Simulation summary

According to LDA, Pd₂GeSi in Pmc2₁ has an atomic volume of 15.0 A^3/atom.
At the r2SCAN level, BaZnO2 in R-3m shows an atomic volume of 22.3 A^3/atom. As measured, BaZnO2 (P3121) has a volume of 16.84 Å³/atom (diffraction).
At the PBEsol level, Cu₂HfSe₃ in C2/m shows an atomic volume of 20.1 A^3/atom.
At the r2SCAN level, MgCN₂ in R3̄m (-1% equibiaxial strain in (0001)) shows an atomic volume of 10.7 A^3/atom.
According to LDA, RhSb in P63/mmc has an atomic volume of 18.5 A^3/atom. Measurements on RhSb (Pnma) find a volume of 18.26 Å³/atom (diffraction).
According to MACE-MPA-0 (machine-learned potential), Rb₄HI₂Cl in Cmmm has an atomic volume of 42.9 A^3/atom.
At the optB88-vdW level, CrB-type YGe (uniaxial [100] strain of -3.6%) shows an atomic volume of 23.0 A^3/atom.
According to MACE-MPA-0 (machine-learned potential), Rb₂MgI₄ in I4/mmm has an atomic volume of 45.5 A^3/atom.
At the PET-OMat-S (machine-learned potential) level, YCo4Ga in F-43m (-2% uniaxial strain along [001]) shows an atomic volume of 13.8 A^3/atom.
According to PET-MAD-S 1.6 (machine-learned potential), Fr2KYCl6 in Fm-3m has an atomic volume of 35.5 A^3/atom.
According to GAM, HfTi2Zn in P4/mmm has an atomic volume of 18.1 A^3/atom.
According to LDA, LiVOsSn in F4̄3m has an atomic volume of 14.2 A^3/atom.
At the SG4 level, half-Heusler ZrNiGe in F-43m shows an atomic volume of 16.4 A^3/atom.
According to HSE06, Mg₂Cd₂HgSeTe₄ in Cm (-3% equibiaxial strain in (010)) has an atomic volume of 32.3 A^3/atom.
At the HSE06 level, Sc2InSb in R-3m shows an atomic volume of 25.6 A^3/atom.
According to LDA, Rb₂NaAlCl₆ in Fm3̄m has an atomic volume of 23.8 A^3/atom.
According to PBEsol, IrRh in Pmmn has an atomic volume of 13.8 A^3/atom.
At the MS-PBEl level, chalcopyrite MgGeAs₂ shows an atomic volume of 25.3 A^3/atom.
At the GFN1-xTB (tight binding) level, Al₂PAs in R3̄m shows an atomic volume of 23.0 A^3/atom.
According to r2SCAN+rVV10+SOC, Mg₂SnPbS₂Se₂ in Cm (uniaxial [001] strain of +1%) has an atomic volume of 22.9 A^3/atom.
At the MACE-MPA-0+D3(BJ) (machine-learned potential) level, PbHgBr₂I₂ in C2/m shows an atomic volume of 35.4 A^3/atom.
At the PBEsol level, CdHg₂Te₃ in P3m1 shows an atomic volume of 34.4 A^3/atom.
According to SevenNet-0+D3(BJ) (machine-learned potential), TaSe₂H in Cm has an atomic volume of 18.2 A^3/atom.
At the HSEsol level, Hf2PdSi2 in Immm (at 4.5 GPa) shows an atomic volume of 15.8 A^3/atom.
At the LDA level, Sc₄As₃S in Cmmm shows an atomic volume of 18.6 A^3/atom.
According to HSE06, CGe₃Si₆ in Imm2 has an atomic volume of 18.8 A^3/atom.
At the r2SCAN level, Ag2ZnSiSSe3 in Cm (-1.6% biaxial strain in the (100) plane) shows an atomic volume of 22.8 A^3/atom.
According to optB88-vdW, NbGeAs in I4mm has an atomic volume of 17.2 A^3/atom.
At the PET-OMat-S (machine-learned potential) level, L12 Pt₃Ag in Pm3̄m (uniaxial [001] strain of +1.6%) shows an atomic volume of 16.0 A^3/atom. When unstrained Pt3Ag (Pm-3m) is measured, the volume is 14.83 Å³/atom (diffraction).
At the PET-OMAD-S (machine-learned potential) level, ZrAu₂Zn in Fm3̄m shows an atomic volume of 17.3 A^3/atom.
At the PET-OMat-S (machine-learned potential) level, TaMoIr10 in C2/m shows an atomic volume of 14.8 A^3/atom.
According to HSE06, Hg₂ZnSe₃ in P3m1 has an atomic volume of 27.3 A^3/atom.